| Crystal | Space group | Case | Method | Volume [Å³ per atom] | lab value |
|---|---|---|---|---|---|
| LiPdGa2 | Fm-3m | under an applied pressure of 15 GPa | PET-OMat-S (machine-learned potential) | 12.9 | LiPdGa2 (Fm-3m) at ambient pressure: volume = 13.87 Å³/atom (diffraction) |
| 21R-carborundum | - | (0001) in-plane biaxial strain of -1.6% | PET-OMat-S (machine-learned potential) | 10.2 | unstrained SiC (P3m1): volume = 10.34 Å³/atom (diffraction) |